DFT results

Calculations on a (010)-oriented orthorhombic Mo₃NbW₂ surface in Cmm2 (9.0 Å film) with r²SCAN yield a calculated bandgap of 0.00 eV.
Calculations on Nb2O5 in P2/m with r²SCAN yield a calculated bandgap of 1.95 eV. Experiment gives it a band gap of 3.1 eV (monoclinic, powder, diffuse reflectance spectroscopy).
With HSEsol, we obtain for monoclinic As₄I₃P₃ in Cm (remark: doubtful: the gap is so narrow that the bands may be crossed or inverted) a calculated bandgap of 0.14 eV.
With PBEsol, we obtain for the Al_Si defect (site 1 of 12) in monoclinic Ge₃Si₁₂Sn in Cm (1 in 36) a unit-cell edge length a of 17.13 Å, a cell length b of 3.918 Å, a lattice parameter c of 13.02 Å, a ⟨dNN⟩ (dopant site, 4-fold coordination) of 2.426 Å and a volume change per atom of 0.501 %.
Calculations on the Ge_Si⁰ defect (next to 1 Mo, 5 Si and 4 W) in monoclinic GeMoSi₅W₂ in Cm (27-atom cell, from the pure elements) with r²SCAN yield a formation enthalpy of 0.73 eV.
With LDA, we obtain for a (110)-oriented cubic AlCoNiRu surface in F4̄3m (8.1 Å film) (remark: doubtful) a workfunction of 4.97 eV.
Calculations on GaB5Sb3As3 in Cm with MACE-MPA-0 (machine-learned potential) yield a polycrystalline longitudinal sound velocity of 5.276 km s⁻¹, a transverse elastic wave velocity in the polycrystal of 2.698 km s⁻¹ and a ΘD (elastic) of 346.6 K.
Calculations on a two-dimensional crystal of rhombohedral Bi₂GeTe₄ in R3m (1 layer) with HSE06 (remark: doubtful) yield an E_vac − E_CBM of 4.21 eV.
With PBEsol, we obtain for the (10-10) surface of HfTa2C3 in P-3m1 (5.5 Å film) a workfunction of 4.61 eV.
With PBEsol, we obtain for the Sn_Al defect in MoSi2-type Al₂Fe (1 in 18) a unit-cell edge length a of 3.007 Å, a lattice parameter c of 8.473 Å, a ⟨dNN⟩ (dopant site, 14-fold coordination) of 2.768 Å and a volume change per atom of 2.377 %.
With PBE+D3(BJ), we obtain for rhombohedral In₂SSe in R3m a unit-cell edge length a of 3.960 Å and a lattice parameter c of 48.99 Å.
With PBEsol+D3(BJ), we obtain for Na4SeSO8 in F222 (remark: doubtful: it includes the strain energy of another functional's geometry) a formation energy per atom of -1.72 eV/atom.
With LDA, we obtain for the As_Se defect in tetragonal CdSe₄Y₂ in I4₁/amd (1 in 16) (remark: doubtful) a net spin magnetisation per cell of 0.069 Bohr magnetons and a largest atomic spin magnetic moment of 0.012 Bohr magnetons.
Calculations on the Asᵢ⁰ defect in tetragonal AsSiTa in P4/nmm (24-atom cell) with LDA yield a density of states N(E) averaged over approximately EF ± 0.4 eV of 0.328 states/eV per atom.
With r²SCAN, we obtain for the (111) surface of L12 TiZn3 in Pm-3m (11.1 Å film) a density of states N(E) averaged over approximately EF ± 0.2 eV of 0.706 states/eV per atom.
With LAK, we obtain for monoclinic Al₃GaO₆ in Cm (remark: doubtful: it includes the strain energy of another functional's geometry) an energy of mixing ΔE_mix (reference states: Ga₂O₃ and Al₂O₃, both in space group C2/m) of 10.81 meV/atom.